When a trigonal InGa2PAs2(11-20) slab in #156 (8.1 Å thick film) is calculated with HSE06, the theoretical VBM–CBM gap is 1.78 eV.

We ran HSE06@PBE on a 2D form of rhombohedral SbBiSeTe2 in #160 (1L) and found that its theoretical VBM–CBM gap is 1.12 eV.

We ran HSE06 on monoclinic Li2Sb2SeS3 in #6 and found that its theoretical VBM–CBM gap is 0.30 eV.

We ran optB88-vdW on a rhombohedral Ga2PSb(11-20) slab in #166 (5.6 Å thick film) and found that its theoretical VBM–CBM gap is 0.00 eV.

When orthorhombic Al6P5As in #25 is calculated with r2SCAN+rVV10, the theoretical VBM–CBM gap is 1.64 eV.

When a rhombohedral Hg2AsI(11-20) slab in #160 (4.4 Å thick film) is calculated with LDA, the theoretical VBM–CBM gap is 1.98 eV.

We ran HSE06@PBE on the (110) surface of zinc-blende ZnS in F-43m (5.8 Å film) and found that its theoretical VBM–CBM gap is 3.53 eV. Measurements on bulk ZnS (zinc blende, F-43m) find a band gap of 3.7 eV.

We ran HSE06 on monoclinic AlP in #12 and found that its theoretical VBM–CBM gap is 1.32 eV. In experiments on AlP (phase not stated), the band gap is 2.45 eV (approximate).

We ran HSE06@PBE on 2H-AgAlO2 and found that its theoretical VBM–CBM gap is 2.84 eV. When AgAlO2 (Pna21) is measured, the band gap is 2.83 eV.

When a 2D form of InAlSSe is calculated with PBEsol, the theoretical VBM–CBM gap is 2.06 eV.

When an AlN(10-10) slab (10.8 Å thick film) is calculated with HSE06+D3(BJ), the theoretical VBM–CBM gap is 3.85 eV. As measured, bulk AlN (adamantine, P63mc) has a band gap of 6.2 eV (300 K).

When a rhombohedral Zn2SSe(11-20) slab in #160 (3.9 Å thick film) is calculated with HSEsol, the theoretical VBM–CBM gap is 3.69 eV.

We ran PBE on a ZnSe(110) slab (11.9 Å thick film) and found that its theoretical VBM–CBM gap is 1.79 eV. When bulk ZnSe (F-43m) is measured, the band gap is 2.67 eV (300 K, direct).

We ran HSE06@PBE on a trigonal Al3P2As(11-20) slab in #156 (3.9 Å thick film) and found that its theoretical VBM–CBM gap is 2.90 eV.

When a film, in (10-10) orientation, of CdSe (~11 Å thick, outermost Se replaced by S) is calculated with HSE03, the theoretical VBM–CBM gap is 2.10 eV.

We ran PBE0@PBE on a rhombohedral CdZnS2(11-20) slab in #160 (4.0 Å thick film) and found that its theoretical VBM–CBM gap is 4.15 eV.

When a hexagonal BaAu2(11-20) slab in #191 (12.0 Å thick film) is calculated with LDA, the theoretical VBM–CBM gap is 0.00 eV.

When monoclinic Mn2BiSbSe4I2 in #8 is calculated with HSE06 (remark: doubtful: the k-points may have missed a band edge, or a crossing of bands), the theoretical VBM–CBM gap is 1.61 eV.

We ran HSE06 on orthorhombic Al3PN2 in #36 and found that its theoretical VBM–CBM gap is 3.48 eV.

We ran PBE+D3(BJ) on the (11-20) surface of MgBC in P-6m2 (5.7 Å film) and found that its theoretical VBM–CBM gap is 0.00 eV.

When tetragonal Ta2Se8I in #97 is calculated with PBE, the theoretical VBM–CBM gap is 0.00 eV. Measurements on it find an optical gap of 0.25 eV (charge density wave state, full gap 2Delta, optical conductivity).

We ran HSE06 on ilmenite-type CaSnO3 and found that its theoretical VBM–CBM gap is 4.75 eV. In the lab, it shows a band gap of 4.4 eV (powder, optical absorption).

We ran HSE06@PBE on a 2D form of 3R-MoSe2 in #160 (2-layer slab) (remark: doubtful: the step to a band edge, which was taken from another method's bands, may not hold here) and found that its theoretical VBM–CBM gap is 1.67 eV. As measured, MoSe2 (R3m) has an optical gap of 1.54 eV (nanostructure, 1 layer, photoluminescence).

When a rhombohedral ZnSiPAs(11-20) slab in #160 (3.8 Å thick film) is calculated with WC, the theoretical VBM–CBM gap is 1.38 eV.

When a rhombohedral Cd2SeTe(11-20) slab in #160 (6.8 Å thick film) is calculated with PBE, the theoretical VBM–CBM gap is 1.41 eV.

We ran PBEsol on a tetragonal BaCu2As2(100) slab in #139 (10.5 Å thick film) and found that its theoretical VBM–CBM gap is 0.00 eV.

We ran LDA on a sheet of GaAlO3 in R3m (3 layers) and found that its theoretical VBM–CBM gap is 0.00 eV. In the lab, GaAlO3 (alloy, R-3c) shows a band gap of 6.45 eV (film, XPS energy-loss onset).

When a sheet of AlVTe4 in P2/m (2 layers) is calculated with LDA, the theoretical VBM–CBM gap is 0.00 eV.

We ran PBE on a monoclinic NaBiO2(001) slab in #15 (9.6 Å thick film) and found that its theoretical VBM–CBM gap is 1.92 eV.

When monoclinic Ir2PdCuB2 in #9 is calculated with rSCAN, the theoretical VBM–CBM gap is 0.00 eV.

When a WC-type NbN(11-20) slab (8.8 Å thick film) is calculated with PW91, the theoretical VBM–CBM gap is 0.00 eV. As measured, bulk NbN (Fm-3m) has a band gap of 0 eV (a metal, no gap).

We ran PBE0 on a 2D form of monoclinic CdMgCl4 in #12 (5-layer slab) and found that its theoretical VBM–CBM gap is 6.13 eV.